compound  space group  functional  result  experimental value
Mg2CrP2O8  No. 14  r2SCAN+U  density 2.82 g/cm³; energy above competing phases 26 meV/atom  -
monoclinic MnBiO3  No. 15  r2SCAN+U  density 8.30 g/cm³  MnBiO3 (perovskite): density 8.43 g/cm³ (from unit-cell volume)
MoNiN2  No. 194  r2SCAN meta-GGA  density 8.05 g/cm³; cohesive energy 5.29 eV/atom; states at Fermi level 0.122 per eV per atom  -
SCl3F3  I-4  r2SCAN+D4  density 1.93 g/cm³; energy above competing phases 81 meV/atom  -
ScBeLa3S7  No. 173  HSE06 hybrid DFT  energy of formation -2.1 eV per atom  -
HoLiF4  No. 10  r2SCAN+rVV10  energy of formation -4.1 eV per atom  -
SiNHCl7  No. 1  r2SCAN+rVV10  computed least direct gap 2.73 eV  -
AgBaAs  No. 194  r2SCAN meta-GGA  volume 28 Å³ per atom  volume 27.32 Å³/atom (diffraction)